| formula | symmetry | system | functional | remark | result | observed |
|---|---|---|---|---|---|---|
| K2NiF4-type Sr2CrO4 | - | (0 0 1) surface, 18.8 Å thick film | DFT-PBEsol | - | net moment 0.28 μB per atom | - |
| orthorhombic ruthenium diboride | - | (1 0 0) surface, 7.1 Å thick film | optB88-vdW | - | density of states within about 0.2 eV of the Fermi level 0.313 states/eV per atom | - |
| Ga4AlPAs4 | Imm2, No. 44 | (1 0 0) surface, 6.0 Å thick film | MACE-MPA-0 (machine-learned potential) | - | surface energy 0.63 J/m² | - |
| MgSn3Zn2O6 | Pm, No. 6 | - | vdW-DF-C09 | - | theoretical widest gap near the Fermi level 1.419 eV; theoretical gap between filled and empty levels 1.419 eV | - |
| Ge4SSe7 | C2, No. 5 | neutral S-on-Se antisite defect (S_Se) (site 3 of 4), 36-site supercell | DFT (r2SCAN) | - | mean outward shift of the defect site's first shell of neighbours -0.044 Å; largest shift of a host atom 0.078 Å | - |
| theta-Al2Cu | I4/mcm, No. 140 | neutral Cu monovacancy (V_Cu), Cu-rich limit, 24-atom supercell | DFT-PBEsol | - | defect formation energy 1.13 eV | - |
| Li2PbGeS4 | I-42m, No. 121 | (1 0 0) surface, 13.0 Å thick film | HSE06@PBE | - | ionization potential 6.80 eV | - |
| Sn4S5Se3 | R3m, No. 160 | - | rVV10 | - | energy of formation -0.40 eV per atom | - |
| Pb2CGe | R3m, No. 160 | - | SevenNet-l3i5 (machine-learned potential) | without LO-TO splitting | top optical phonon 399 cm⁻¹ | - |
| InGa2SbAs2 | P3m1, No. 156 | neutral interstitial H atom (H_i), 24-site supercell | DFT (LDA) | - | density of states within about 0.4 eV of the Fermi level 0.118 states/eV per atom | - |
| BiSbSeTe2 | C2/m, No. 12 | atomically thin sheet, layer number N = 1 | PBE+D3(BJ) | - | electron affinity 4.34 eV | - |
| Sn3Ge5Si4C4 | Cm, No. 8 | - | LAK | doubtful: it includes the strain energy of another functional's geometry | energy of formation 0.36 eV per atom | - |
| Ga5AlN6 | Cm, No. 8 | In dopant on a Ga site (In_Ga) (site 2 of 5), site fraction 1/20 | DFT-PBE | - | lattice constant a 16.72 Å; lattice constant b 3.218 Å; lattice constant c 5.232 Å; mean distance from the doped site to its 4 nearest neighbours 2.124 Å; change in volume per atom 1.387 % | - |
| Ge3Sn3P5N3 | P-6, No. 174 | - | DFT-PBE | - | density of states within about 0.4 eV of the Fermi level 0.217 states/eV per atom | - |
| CoNiSi4 | C2/m | (100) surface, 6.2 Å film | DFT-PBEsol | - | work function 5.06 eV | - |
| MgZnI4 | P2/m, No. 10 | atomically thin sheet, 2-layer stack | r2SCAN+D3(BJ) | - | electron affinity 4.06 eV | - |
| monoclinic Nb6C5 | - | (1 1 0) surface, 9.1 Å thick film | DFT-PBE | - | mean distance to the nearest neighbour 2.092 Å; distance between the film's outermost nuclei 8.024 Å; shortest distance between two atoms 2.029 Å | - |
| Hf6NiSb2 | P31m, No. 157 | - | DFT-PBEsol | - | density of states within about 0.4 eV of the Fermi level 0.645 states/eV per atom | - |
| r-boron nitride | - | atomically thin sheet, 2-layer stack | non-SCC DFTB+LJ (tight binding) | - | theoretical smallest direct gap 3.935 eV | BN (hexagonal (layered), P63/mmc): smallest direct gap = 6.42 eV (film, 300 K, photocurrent excitation spectroscopy) |
| GaAl5As6 | Pmm2, No. 25 | neutral As monovacancy (V_As) (site 1 of 4), 24-site supercell | rSCAN | doubtful: the moment doesn't fit the electron count, so bands are partly filled on this k-mesh | theoretical widest gap near the Fermi level 0.285 eV; theoretical gap between filled and empty levels 0.000 eV | - |
| Cd4HgTe3Se2 | Imm2, No. 44 | - | PET-OMat-S+D3(BJ) (machine-learned potential) | - | energy of formation -0.36 eV per atom | - |
| alpha′-Ag3In | Pm-3m, No. 221 | neutral interstitial O atom (O_i), Ag-rich limit, 32-atom supercell | DFT (r2SCAN) | doubtful | defect formation energy -0.80 eV | - |
| Heusler LiPd2Ga | Fm-3m | neutral Pd vacancy, 32-atom cell | AM05 | doubtful | density of states within about 0.4 eV of the Fermi level 0.366 states/eV per atom | - |
| Y2PtPdBi2 | R3m, No. 160 | (11-20) surface, 4.7 Å thick film | DFT-PBEsol | - | mean distance to the nearest neighbour 2.701 Å; distance between the film's outermost nuclei 2.762 Å; shortest distance between two atoms 2.617 Å | - |